formula; space group; case; observed; functional; remark; result
Zn2RhIr2Y3Mg; Amm2; -; -; optB88-vdW; -; theoretical band gap 0.00 eV
HfBa6O8; Fm-3m; -; -; SevenNet-0 (machine-learned potential); -; volume 21.3 Å³/atom
Ni7YLa; R3m; -; -; r²SCAN; -; "density of states within about 0.4 eV of the Fermi level 0.834 states/eV per atom; spin polarisation near the Fermi level -34.86 %; largest spin moment on one atom 0.473 μB; energy of mixing from Y2Ni7 and La2Ni7 in the R-3m structure 10.28 meV/atom"
CrZr2N3; Immm; (001) slab, 9.3 Å film; -; optPBE-vdW; -; net moment 0.51 μB/atom
Ga3AlPd2Sc3; P-6; -; -; SevenNet-0 (machine-learned potential); -; energy of formation -0.75 eV/atom
GaHf3N2; P63/mmc; neutral carbon in an interstitial position, 48-atom cell, from the pure elements; -; PET-MAD-S 1.6 (machine-learned potential); -; defect formation energy 1.37 eV
GaInN2; Cc; -; In0.5Ga0.5N (alloy, wurtzite, P63mc): band gap = 1.75 eV (film, 295 K, optical absorption); LDA; -; "theoretical widest gap near the Fermi level 0.510 eV; theoretical gap between filled and empty levels 0.510 eV"
In4As3Sb; I-42m; silicon substitutional on arsenic (site 2 of 2), 1 in 12; -; N12; -; substitution energy 1.47 eV
GaNi6Ta; P-6m2; -; -; r2SCAN+rVV10; -; density of states within about 0.4 eV of the Fermi level 0.584 states/eV per atom
YFeSi; P4/nmm; -; -; PBEsol; -; density of states within about 0.4 eV of the Fermi level 0.941 states/eV per atom
NiAs-type SnAu; -; arsenic substitutional on gold, 1 in 16; -; PBEsol; -; density of states within about 0.4 eV of the Fermi level 0.377 states/eV per atom
RhCo5Mn2Ti8; I4/mmm; -; -; PET-OMat-S (machine-learned potential); -; "shear modulus (Hill average) 62.51 GPa; Young's modulus (Hill average) 166.5 GPa; highest zone-centre vibration of the computed cell 342.2 cm⁻¹; energy of mixing from Ti4MnRh3 and Ti4MnCo3 in the P4/mmm structure 7.525 meV/atom; Poisson's ratio (Hill average) 0.332; longitudinal speed of sound in a polycrystal 6.003 km/s"
Al2CuAu7; I4/mmm; -; -; PBEsol; -; density of states within about 0.2 eV of the Fermi level 0.301 states/eV per atom
V10Ge7; P-31m; Sb substituting for Ge (12-fold site), 1 in 14; -; r²SCAN; -; substitution energy 1.17 eV
GeSi5; Pm; arsenic substitutional on germanium, 1 in 8; -; r²SCAN; doubtful; substitution energy 0.48 eV
Ba6NO3F2; C2/m; cesium substitutional on barium (site 2 of 2), 1 in 18; -; BEEF-vdW; -; density of states within about 0.4 eV of the Fermi level 0.169 states/eV per atom
Co2Pt2Ni3; R3m; Ag substituting for Ni (site 2 of 3), 16.7% Ag; -; r²SCAN; -; "density of states within about 0.4 eV of the Fermi level 0.973 states/eV per atom; spin polarisation near the Fermi level -68.46 %; net spin moment of the cell 12.76 μB; largest spin moment on one atom 2.098 μB"
indium niobate (InNbO4); C2/m; lead substitutional on indium, 1 in 6; -; PBEsol; -; "net spin moment of the cell 1 μB; largest spin moment on one atom 0.170 μB"
W2Nb2S7Te; P3m1; -; -; LDA; doubtful: it includes the strain energy of another functional's geometry; energy of formation -0.99 eV/atom
Ag2MgGeS4; Pmn21; antimony substitutional on germanium, 1 in 4; -; r²SCAN; -; "theoretical widest gap near the Fermi level 0.666 eV; theoretical gap between filled and empty levels 0.258 eV"
WYN3; Cmcm; (001) slab, 12.0 Å film; -; HSE06; -; theoretical smallest direct gap 2.814 eV
Nb3S4; P63/m; gadolinium substitutional on niobium, 1 in 12; -; HSE06; -; "density of states within about 0.4 eV of the Fermi level 0.205 states/eV per atom; spin polarisation near the Fermi level 1.96 %; net spin moment of the cell 7.027 μB; largest spin moment on one atom 7.003 μB"
rock-salt niobium carbide; -; lead substitutional on niobium, 1 in 16; -; HSE06; doubtful: it includes the strain energy of another functional's geometry; substitution energy 8.23 eV
Al2FeSc; P4/mmm; (110) slab, 6.2 Å film; -; PBEsol; -; theoretical band gap 0.00 eV
NiNbHfSi2; C2/m; (010) slab, 3.8 Å film; -; PBEsol; -; surface energy 2.54 J/m2
Co5Nb; F-43m; zirconium substitutional on niobium, 1 in 4; -; PBEsol+SOC; -; "density of states within about 0.4 eV of the Fermi level 1.437 states/eV per atom; net spin moment of the cell 24.02 μB; largest spin moment on one atom 1.607 μB; largest orbital moment on one atom, in size 0.090 μB"
TaMo4S10; Cm; sheet, 1 layer; -; rVV10; -; work function 5.94 eV
Ru5TiSi4; P4/mmm; (101) slab, 11.5 Å film; -; LDA; -; work function 4.34 eV
Rh2PtCdO6; Cmmm; -; -; optB88-vdW; -; density of states within about 0.4 eV of the Fermi level 0.634 states/eV per atom
Sn2CaBa3O9; P-3m1; neutral barium vacancy (site 2 of 2), 30-atom cell, from the pure elements; -; PBEsol; -; defect formation energy 9.50 eV
Fe7Si; I4/mmm; (100) surface, 5.9 Å film; -; HSE06; -; "density of states within about 0.2 eV of the Fermi level 0.378 states/eV per atom; spin polarisation near the Fermi level -26.48 %; largest spin moment on one atom 3.104 μB"
Zn4HgTe5; Cm; boron substitutional on zinc (site 2 of 4), 1 in 12; -; PBEsol; doubtful; "net spin moment of the cell 0.497 μB; largest spin moment on one atom 0.037 μB"